DFT results

Task: estimate the r2SCAN+rVV10 result for a (10-2)-oriented KSrRh3PtBi4 surface (Pm, monoclinic).
Answer: specific surface energy 0.80 J m-2

Task: estimate the HSE06 hybrid DFT result for perovskite BiRhO3.
Answer: theoretical smallest direct gap 2.29 eV, theoretical band gap in the presence of spin-orbit coupling 1.77 eV, density 9.52 g/cc and formation energy with respect to competing phases 0 meV/atom
Experimentally, it has a band gap of 1.3 eV (powder, diffuse reflectance).

Q: What does r2SCAN meta-GGA give for a (0001)-oriented TlScZr2Se6 surface (P-31m, trigonal)?
A: The ionization potential is 4.86 eV.

Q: What does r2SCAN meta-GGA give for a (02-21)-oriented Ba9Pd6O2 surface (R3, rhombohedral)?
A: The specific surface energy is 0.51 J m-2.

Task: estimate the r2SCAN meta-GGA result for AlCrF6 (R-3, rhombohedral).
Answer: ΔE_f -3.48 eV per atom

Task: estimate the an estimate of Ce³⁺'s light (r2SCAN+U ΔSCF and a learned potential's force constants, scaled to measurement) result for Sr2Si5N8 (Cc, monoclinic).
Answer: predicted energy of the 5d–4f luminescence of Ce³⁺ 2.65 eV

Task: estimate the r2SCAN meta-GGA result for Bi12RuO20 (I23).
Answer: net spin moment 0.00 μB/atom

Task: estimate the r2SCAN meta-GGA result for chalcopyrite CuGaSe2.
Answer: G-modulus 32 GPa and Young's modulus E 84 GPa

Task: estimate the r2SCAN+rVV10 result for K9Sb3H5Br (P1, triclinic).
Answer: density 2.54 g/cc, formation energy with respect to competing phases 43 meV/atom and cohesive energy 2.22 eV per atom

Q: What does r2SCAN+rVV10 give for Li3SbSe4 (Pna2_1, orthorhombic)?
A: The volume per atom is 24.6 Å3/atom.

Q: What does r2SCAN meta-GGA give for the (211) surface of V6WRu (I4/mmm)?
A: The work function Φ is 3.85 eV.

Q: What does r2SCAN meta-GGA give for Rb2NaNbF6 (P2_1/c, monoclinic) (remark: the magnetic order is undecided)?
A: The net spin moment is 0.20 μB/atom.